PtPdSe2S2, nanosheet; GGA-PBEsol (remark: doubtful); ionisation energy: 5.7 eV
Sr-Ca-Mg compound SrCaMg4 in P6_3mc; PET-MAD-S 1.6 (machine-learned potential); V/N: 30 A^3/atom
Al2Ga2Te2SeS, nanosheet; r²SCAN (remark: doubtful); electron affinity: 3.7 eV
B2 ruthenium monoaluminide, (110) facet, 10.5 Å thick; GGA-PBEsol; average nearest-neighbor distance: 2.568 Å; z_max − z_min of the slab's atomic positions: 8.409 Å; shortest interatomic distance d_min: 2.560 Å
indium gallium selenide (In3GaSe4) in Pm; PBE+D3 (remark: doubtful: the gap is so narrow that the bands may be inverted); hole effective mass (harmonic mean over directions): 0.109 mₑ
ferroelectric LiTaO3 in R3c; HSE03; computed width of the largest electronic gap close to E_F: 5.055 eV; computed energy gap between occupied and unoccupied states: 5.055 eV; vs expt.: band gap 4.71 eV (UV absorption edge)
calcium nitride fluoride in R-3m; GGA-PBE; heat of formation: -2.0 eV/atom
CuGaGe2O6 in R3, v_Cu[0] center, relative to the pure elements, supercell of 40 atoms; MACE-MPA-0 (machine-learned potential); E_form: -0.9 eV
Ga3PAs2 in P6_3mc, (10-10) facet, 10.2 Å thick; GGA-PBE (remark: doubtful: it includes the strain energy of another functional's geometry); surface energy: 0.5 J m⁻²
rock-salt indium monophosphide, (001) facet, 10.9 Å thick; RPBE; DOS within ~0.2 eV of E_F: 0.464 states/eV per atom
rock-salt TaC in Fm-3m, neutral C vacancy, 32-atom cell; GGA-PBEsol; average nearest-neighbor outward relaxation at the defect site: 0.042 Å; largest displacement of a host atom: 0.042 Å
zirconium titanium silicide (ZrTiSi4) in F222, (110) facet, 8.5 Å thick; GGA-PBEsol; average nearest-neighbor distance: 2.541 Å; z_max − z_min of the slab's atomic positions: 7.580 Å; shortest interatomic distance d_min: 2.458 Å
Sn3S5Se in P3m1, Bi_S center (site 2 of 5), on 1 of 20 sublattice sites; r²SCAN+rVV10 (remark: doubtful); net μ_spin per cell: 0.125 μB; largest atomic spin magnetic moment: 0.047 μB
magnesium zinc oxide (MgZnO2) in Pm; GGA-PBE; V/N: 10 A^3/atom
lithium silver fluoride (LiAgF2) in I-42d, (110) facet, 9.2 Å thick; PET-OMat-S (machine-learned potential); surface energy: 0.3 J m⁻²
Mg3ZnO4 in Cm; GGA-PBEsol; computed width of the largest electronic gap close to E_F: 2.095 eV; computed energy gap between occupied and unoccupied states: 2.095 eV